Computed values

1. Ba4MgIn in #123: r2SCAN average volume per atom 49 Å3/atom
2. Al5PAs3Sb in #44: r2SCAN average volume per atom 24 Å3/atom
3. Mg2SO in #65: PBEsol average volume per atom 17 Å3/atom
4. Sb2S3 in P21/c, +0.8% biaxial strain in the (010) plane: rVV10 average volume per atom 27 Å3/atom [lab value: unstrained Sb2S3 (Pnma): volume = 24.16 Å³/atom (diffraction)]